Calculated properties

HISS run on orthorhombic BiCuO4 in Cmmm, orthorhombic (remark: doubtful: it relaxed to a cell whose proportions differ from the given one's by over 8%; without LO-TO splitting) finished: highest optical phonon frequency at Γ = 776 cm^-1
DFT (PBEsol) run on tetragonal Hf2RhZr in P4/mmm, tetragonal, uniaxial strain ∥ [110]: +0.8% (remark: without LO-TO splitting) finished: highest optical phonon frequency at Γ = 189 cm^-1
hybrid DFT (HSE06) run on CsRb2SbF6 in R3 finished: lowest optical phonon frequency at Γ (imaginary shown as negative) = 60.36 cm^-1
DFT (LDA) run on hexagonal OZr in P-62m, hexagonal, uniaxial strain ∥ [1-100]: +1.6% finished: calculated band gap = 0.00 eV
HISS+SOC run on cubic CMgTi3 in Pm-3m, cubic finished: D(E) averaged from about 0.2 eV below to about 0.2 eV above E_F = 0.414 states/eV per atom
r²SCAN+SOC run on D023 InPd3, [001] axis strained by +2%, remaining dimensions unchanged finished: D(E) averaged from about 0.2 eV below to about 0.2 eV above E_F = 0.317 states/eV per atom, strain-induced change in total energy = 3.793 meV/atom, σ (uniaxial, tension positive) = 3.722 GPa
DFT (LDA) run on monoclinic Nb7Ta2 in C2/m, monoclinic, (100) plane strained biaxially by +2% finished: calculated band gap = 0.00 eV
hybrid DFT (HSE06) run on tetragonal ordered Cs0.5K0.5LiSe in P4mm, tetragonal finished: calculated band gap = 3.27 eV
PET-OMAD-S (machine-learned potential) run on tetragonal Mg4PdRh in P4/mmm, tetragonal finished: E_f = -0.43 eV/atom
hybrid DFT (HSE06) run on rhombohedral CdO3Pb in R-3, rhombohedral finished: average electron effective mass = 0.16 mₑ
DFT (r2SCAN) run on monoclinic ordered MgSnSe1.5Te0.5 in Cm, monoclinic, (100) plane strained biaxially by -3% finished: calculated direct band gap = 0.964 eV
hybrid DFT (HSE06) run on monoclinic Sb2Te3 in P2_1/m, monoclinic finished: average electron effective mass = 0.11 mₑ
hybrid DFT (HSE06) run on hexagonal SnTi in P6_3/mmc, hexagonal, keeping the TiGe lattice finished: lowest optical phonon frequency at Γ (imaginary shown as negative) = 164.3 cm^-1
DFT (r2SCAN) run on cubic AuCu in Pm-3m, cubic finished: E_f = -0.05 eV/atom; vs experiment: AuCu (P4/mmm): formation enthalpy = -0.091 eV/atom
PET-OMat-S (machine-learned potential) run on tetragonal AgAlGa2Gd in I-4m2, tetragonal finished: E_f = -0.45 eV/atom
DFT (r2SCAN) run on monoclinic Cu3Ni2 in C2/m, monoclinic, keeping the Mo3Ni2 lattice finished: calculated band gap = 0.00 eV